DFT results

Crystal & Symmetry & System & Functional & Remark & Result & expt. \\
\hline
Ca2GeTe3 & P-3m1 & - & PET-OMAD-S (machine-learned potential) & - & lowest q = 0 optical phonon frequency ν_opt (minus sign if imaginary) 59.76 cm-1 & - \\
ordered CdS0.5Te0.5 & I-42d & - & r²SCAN & - & lattice parameter along the a axis 6.216 Å; cell length c 12.39 Å; density 5.335 g/cm^3; mean nearest-neighbor separation 2.629 Å & - \\
cubic Cs2NaAlF6 & Fm-3m & - & HSE06+BSE & - & electron–hole binding energy of the lowest direct excitonic state 1.347 eV; n at 589 nm including e–h interaction 1.555 & - \\
MnRhTe & F-43m & - & HSE & - & formation energy per atom -0.6 eV/atom & - \\
Hf3V3C5N & P4/mmm & - & r²SCAN & - & density 9.713 g/cm^3; mean nearest-neighbor separation 2.168 Å; lattice parameter along the a axis 3.154 Å; cell length c 13.11 Å; mean distance between the hafnium site and the 6 closest atoms 2.215 Å & - \\
Bi2O2Se (bismuth oxyselenide) & I4/mmm & - & r²SCAN & - & G_VRH 27.45 GPa; modulus of elasticity (Hill average) 74.51 GPa; C11 168.1 GPa; C12 75.95 GPa; C13 45.54 GPa & Young's modulus 59.9 GPa \\
SrMg2SnSi & I4mm & - & GGA-PBEsol & - & formation energy per atom -0.4 eV/atom & - \\
PtAu5 & Cmmm & -1.2% biaxial strain in the (100) plane & SevenNet-l3i5 (machine-learned potential) & without LO-TO splitting & highest Γ-point phonon frequency 127 cm-1 & - \\
ZnO & R3m & - & r2SCANh & - & calculated energy band gap 2.1 eV & ZnO (hexagonal): band gap 3.2 eV (300 K, direct) \\
ScTlTe2 & R-3m & - & r²SCAN & - & Γ-point frequency of the computational cell's topmost phonon branch 231.8 cm-1 & - \\
GeSb2Te4 & R3m & +2.25% shear strain between [1-100] and [0001] & rVV10 & - & strain energy per atom 0.623 meV/atom; τ 0.286 GPa & - \\
InGeCrF6 & P3 & - & DD-r2SCANH & - & total magnetic moment per atom 0.3 μB per atom & - \\
SrAlGaSe4 & Ama2 & - & HSE & - & average electron effective mass 0.42 m_0 & - \\
Ag2SnCdCl6 & R3 & - & r²SCAN & - & lowest q = 0 optical phonon frequency ν_opt (minus sign if imaginary) 39.73 cm-1 & - \\
B5N4P & I-4 & +1.6% strain applied along the [001] axis & r²SCAN & without LO-TO splitting & highest Γ-point phonon frequency 1065 cm-1 & - \\
BaSi6N8O & Imm2 & at 6 GPa & B3LYP & - & calculated energy band gap 6.1 eV & - \\
ordered Cs0.5K0.5SbS0.5Se1.5 & P1 & - & HSE & - & calculated energy band gap 2.3 eV & - \\
SrPb2SnO & P4/mmm & - & GGA-PBEsol & - & bulk modulus B 57 GPa & - \\
HgMoO4 & C2/c & - & r²SCAN & - & formation energy per atom -1.6 eV/atom & - \\
LiH2PO3S & Cm & - & PBEsol+D3(BJ) & - & calculated energy band gap 4.4 eV & - \\
VFe2Ga & Fm-3m & - & GGA-PBEsol & - & near-Fermi-level density of states (DOS, window half-width ≈ 0.2 eV) 0.145 states/eV per atom; Fermi-surface average of vF 2.117 10⁵ m/s & - \\
HfZr5Ga3N3 & Cm & - & PET-OMAD-S (machine-learned potential) & - & formation energy per atom -1.3 eV/atom & - \\
ordered TiS0.5SeTe0.5 & P3m1 & - & HISS+SOC & - & near-Fermi-level density of states (DOS, window half-width ≈ 0.2 eV) 0.216 states/eV per atom & - \\
1T-tantalum disulphide & P-3m1 & under biaxial strain of +2.4% in the (0001) plane, other dimensions fixed & HSE06+D3(BJ) & - & lowest q = 0 optical phonon frequency ν_opt (minus sign if imaginary) 225.5 cm-1 & - \\
Ta4ZnPd5 & Cmmm & - & r²SCAN & - & near-Fermi-level density of states (DOS, window half-width ≈ 0.2 eV) 0.755 states/eV per atom & - \\
Sc2TiPt3 & Immm & - & GGA-PBEsol & - & volume per atom 17 Å^3/atom & - \\
Na2InSbBr6 & R3 & - & GGA-PBEsol & - & C33 22.83 GPa; C44 7.45 GPa; Γ-point frequency of the computational cell's topmost phonon branch 166.6 cm-1; Hill-averaged Poisson ratio 0.366; polycrystalline P-wave velocity 2.467 km s⁻¹; S-wave velocity of the polycrystalline material 1.134 km s⁻¹ & - \\
Ti2Mo & I4/mmm & - & GGA-PBEsol & - & formation energy per atom -0.1 eV/atom & - \\
ordered Cs0.25Rb0.25K0.5CdAs & C2/m & -1.2% strain applied along the [001] axis & GGA-PBEsol & - & volume per atom 31 Å^3/atom & - \\
TiRh & Cmmm & - & GGA-PBEsol & - & volume per atom 14 Å^3/atom & TiRh (P4/mmm): volume 14.95 Å³/atom (diffraction) \\
SrMgAuGa & R3m & - & LDA & - & formation energy per atom -0.5 eV/atom & - \\
CsCaAt3 & P63/mmc & - & PET-MAD-S 1.6 (machine-learned potential) & - & C44 4.20 GPa; Hill-averaged Poisson ratio 0.229; polycrystalline P-wave velocity 1.833 km s⁻¹; S-wave velocity of the polycrystalline material 1.088 km s⁻¹; Debye temperature from elastic wave velocities 97.01 K & - \\